Task: estimate the PET-OMat-S (machine-learned potential) result for PtIn5(1 1 0) surface in I4/mcm, no. 140 (3.5 Å thick film).
Answer: specific surface energy 0.50 J/m²

Task: estimate the r²SCAN result for PdAuSn(1 1 0) surface in I4mm, no. 107 (7.5 Å thick film).
Answer: ⟨d_NN⟩ 2.771 angstrom, film thickness measured between the outermost atomic centers 5.219 angstrom and minimum nearest-neighbour distance 2.726 angstrom

Task: estimate the HSE06 result for a neutral Ge-on-Ru antisite in LaNiRuGe2 in I-4m2 (25-atom cell, from the pure elements) (remark: doubtful: it includes the strain energy of another functional's geometry).
Answer: formation energy 1.33 eV

Task: estimate the HSE06 result for a Ni substitutional on Co (site 3 of 3) in Co3PtAl4 in P4/mmm, no. 123 (1 in every 12 substituted).
Answer: DOS near E_F (about ±0.4 eV) 0.242 states/eV per atom

Q: What does HSE12s give for Ta3Nb4(1 1 0) surface in I4/mmm, no. 139 (11.6 Å thick film)?
A: The WF is 4.78 eV.

Task: estimate the r²SCAN result for CdIn4Sn4 in Cm.
Answer: ΔH_f 0.11 eV per atom

Task: estimate the r²SCAN result for a neutral missing Sb atom in CsKAgSb in P2_1/m, no. 11 (32-atom cell, chemical potentials of the pure elements) (remark: doubtful).
Answer: formation energy 3.23 eV

Task: estimate the HSE06 result for Ba5P4(0 0 1) surface in Cmce, no. 64 (4.2 Å thick film).
Answer: ionization energy 2.02 eV

Q: What does r²SCAN give for a neutral missing Hf atom (17-fold site) in Hf3Cu6Ga5 in C2/m, no. 12 (28-atom simulation cell)?
A: The average outward displacement of the defect's nearest neighbors is -0.006 angstrom and the maximum host-atom displacement is 0.131 angstrom.

Q: What does HSE06 give for Mn3Co(0001) surface in P6_3/mmc, no. 194 (7.8 Å thick film)?
A: The WF is 4.84 eV.

Task: estimate the r2SCAN+D3(BJ)-ATM result for the (100) surface of MgZn2S2Se in Imm2 (11.7 Å film).
Answer: conduction band minimum below the vacuum level 3.28 eV

Q: What does HSE06 give for BeTl2GeTe4(0 0 1) surface in I-42m, no. 121 (16.4 Å thick film)?
A: The conduction band minimum below the vacuum level is 4.33 eV.

Task: estimate the LDA result for CuCo3Ni2S8 in R3m, no. 160.
Answer: DOS near E_F (about ±0.4 eV) 0.494 states/eV per atom

Task: estimate the PET-MAD-S 1.6 (machine-learned potential) result for a neutral missing Zn atom in NbPd5Zn in P4/mmm, no. 123 (28-atom cell, chemical potentials of the pure elements).
Answer: formation energy 2.12 eV

Task: estimate the SCAN+rVV10 result for a Cu substitutional on Cr in L12 CrPt3 (1 in every 8 substituted).
Answer: DOS near E_F (about ±0.4 eV) 1.003 states/eV per atom, spin polarisation of the electronic states near the Fermi level 45.99 % and maximum local spin moment 3.125 Bohr magnetons

Q: What does LDA give for a (0001)-oriented slab of Ti2W3 (~9 Å thick ({111} of the parent cubic lattice))?
A: The DOS near E_F (about ±0.2 eV) is 1.271 states/eV per atom.

Task: estimate the WC result for In4SbSe3 in I4/mmm, no. 139.
Answer: DOS near E_F (about ±0.4 eV) 0.335 states/eV per atom

Task: estimate the PBEsol result for neutral Co on the Ru site (site 2 of 3) in Ca2Ru3CoGe4 in P-4m2, no. 115 (30-atom simulation cell).
Answer: DOS near E_F (about ±0.4 eV) 0.585 states/eV per atom

Q: What does TM give for Na substituting for Ag in Ag2Al2S3Se in C2 (1 in 8)?
A: The calculated widest gap in the density of states around E_F is 2.002 eV and the calculated E_LUMO − E_HOMO is 2.002 eV.

Task: estimate the PBEsol result for a neutral Rh-on-In antisite (site 2 of 2) in RhPt12In3 in P4/mmm (32-atom cell, from the pure elements).
Answer: formation energy 1.46 eV

Q: What does N12-SX give for an isolated sheet of Hf3ZrS8?
A: The conduction band minimum below the vacuum level is 4.84 eV.

Task: estimate the BEEF-vdW result for a Pd substitutional on Rh in RuRhCo in P3m1, no. 156 (1 in every 9 substituted).
Answer: DOS near E_F (about ±0.4 eV) 1.298 states/eV per atom, spin polarisation of the electronic states near the Fermi level -10.80 % and maximum local spin moment 1.533 Bohr magnetons

Task: estimate the PBEsol result for In6Ga2Bi in C2/m.
Answer: cell volume per atom 24.7 Å³ per atom

Q: What does PBEsol give for CuAl2PSe2 in F222, no. 22 (remark: doubtful: it relaxed to a cell whose proportions differ from the given one's by over 8%)?
A: The electron effective mass m* is 0.22 m_e.

Task: estimate the PBEsol result for In2Al4PAs5 in Cm, no. 8.
Answer: calculated widest gap in the density of states around E_F 1.162 eV and calculated E_LUMO − E_HOMO 1.162 eV

Q: What does HSE06 give for Ca4Cu in P-1?
A: The DOS near E_F (about ±0.4 eV) is 0.747 states/eV per atom.

Task: estimate the HSE06 result for Ga substituting for Bi in BiTaO4 in Pnc2 (1 in 4).
Answer: calculated widest gap in the density of states around E_F 4.368 eV and calculated E_LUMO − E_HOMO 4.368 eV
In the lab, undoped BiTaO4 (P-1) shows a band gap of 3.06 eV (powder, UV-vis diffuse reflectance).

Q: What does HSE06+D3 give for an isolated sheet of CaO4Cl2 in Ccce, no. 68 (layer count 1)?
A: The calculated energy band gap is 4.90 eV.

Task: estimate the PBEsol result for Ba2Pt6GeAs(10-10) surface in R-3m, no. 166 (7.7 Å thick film).
Answer: DOS near E_F (about ±0.2 eV) 0.393 states/eV per atom

Q: What does HSE06 give for Fe5Ni6Ge(0 0 1) surface in Immm, no. 71 (10.5 Å thick film) (remark: doubtful: the cells may be in different spin or electronic states, so their differences needn't come from the stated change)?
A: The magnetic moment per atom is 1.58 Bohr magnetons per atom.

Q: What does PBEsol give for CsAgRuCl6 in P312, no. 149?
A: The cell volume per atom is 31.1 Å³ per atom.

Q: What does HSE06 give for MnFeCo2Ni6 in P2_1/m, no. 11 (remark: doubtful: it includes the strain energy of another functional's geometry)?
A: The formation energy referenced to the P21/m phases of MnFe3Ni6 and MnCo3Ni6 is -16.46 meV per atom.